At the MACE-MPA-0 (machine-learned potential) level, GaIn2AsSb2 in P3m1 shows an enthalpy of formation of -0.2 eV per atom.
According to DFT-PBE, B2 NiMn has a mean atomic volume of 12 Å³/atom. Measurements on it find a volume of 13.23 Å³/atom (diffraction).
At the DFT-PBE level, HfNbCN in R3m shows a density of electronic states g(E) within roughly 0.2 eV on either side of the Fermi level of 0.338 states/eV per atom and a mean magnitude of the group velocity on the Fermi surface of 6.608 10⁵ m/s.
According to r2SCANh, ordered Ga0.25In0.75N in P-43m has a computed VBM–CBM gap of 0.8 eV.
According to DFT-r2SCAN, a free-standing 2D crystal of ReWS2Se2 (on the lattice of NbWS2Se2) (remark: doubtful) has an electron work function of 4.6 eV.
According to DFT (LDA), In3Sb in Pmm2 (-3.6% biaxial strain in the (100) plane) has a largest In–ligand distance in the first coordination shell of 3.382 angstrom and an out-of-plane strain ε⊥ for the (100) orientation of 5.569 %.
According to DFT-PBE, ZnAl2O4 spinel has a computed minimum direct band gap of 4.076 eV.
At the DFT-PBE level, In4CdAs4S in R3m shows a mean atomic volume of 29 Å³/atom.